DFT results

## CsK2OI (P4/mmm)
DFT-HSE06 results
mean atomic volume: 34.2 A^3/atom

## 4H-SiC (No. 186)
PET-OMat-S (machine-learned potential) results
mean atomic volume: 10.5 A^3/atom
measured: SiC (27-layer polytype, R3m): volume 10.34 Å³/atom (diffraction)

## BiAu3Se4 (No. 12)
DFT-HSE06 results
mean atomic volume: 23.9 A^3/atom

## AuYSi (No. 186)
DFT (LDA) results
remark: doubtful: it relaxed to a cell whose proportions differ from the given one's by over 8%
mean atomic volume: 19.3 A^3/atom
measured: volume 20.03 Å³/atom (diffraction)